Computed values

cubic SrTiO3 [Pm-3m] / DFT-PBEsol / ΔH_f: -3.24 eV atom⁻¹; vs measured: formation enthalpy -1672.4 kJ/mol (298 K)
Ta2O5 [C2/m], relaxed from C2 / MACE-MPA-0+D3(BJ) (machine-learned potential) / ΔH_f: -2.99 eV atom⁻¹; vs measured: Ta2O5 (phase not stated): formation enthalpy -2047 kJ/mol (298 K)
TaSiCSn [Pmm2] / PET-MAD-S 1.6 (machine-learned potential) / ΔH_f: 0.52 eV atom⁻¹
VPt2Si3 [Pmc21] / MACE-MPA-0 (machine-learned potential) / ΔH_f: -0.58 eV atom⁻¹
Ni3Cu [Cmmm] / DFT-PBE / ΔH_f: 0.08 eV atom⁻¹
RbLiTa2O6 [R32] / DFT-PBE (remark: doubtful: it includes the strain energy of another functional's geometry) / ΔH_f: -2.63 eV atom⁻¹
FeB-type YPt [Pnma] / DFT-PBEsol / ΔH_f: -1.23 eV atom⁻¹; vs measured: formation enthalpy -208 kJ/mol (powder, direct synthesis calorimetry at 1473 K)
Pb3Ge5 [C222] / PET-MAD-S 1.6 (machine-learned potential) / ΔH_f: 0.30 eV atom⁻¹
CdHg4ZnTe6 [Cm] / PET-OMat-S (machine-learned potential) / ΔH_f: -0.25 eV atom⁻¹
Zr2TiN3 [Immm] / DFT-r2SCAN (remark: doubtful: it includes the strain energy of another functional's geometry) / ΔH_f: -1.94 eV atom⁻¹
Re3MoO12 [P4/mmm] / RPBE (remark: doubtful: it includes the strain energy of another functional's geometry) / ΔH_f: -1.63 eV atom⁻¹
IrPdSi2 [P2_1/m] / rVV10 (remark: doubtful: it includes the strain energy of another functional's geometry) / ΔH_f: -0.50 eV atom⁻¹